monoclinic bismuth(III) selenide in C2/m, no. 12 | r2SCAN+rVV10 | volume 28.8 Å³/atom; vs observed: Bi2Se3 (R-3m): volume = 28.38 Å³/atom (diffraction)
Zn2Mn2Nb2O9 in P-3c1 | HSE | volume 11.4 Å³/atom; vs observed: Zn2Mn2Nb2O9 (P3c1): volume = 11.46 Å³/atom (diffraction)
Sr3ZnV12O32 in Cm | HSE | volume 13.8 Å³/atom
tetragonal Al3GaLa in I4mm, no. 107 | r²SCAN | volume 20.7 Å³/atom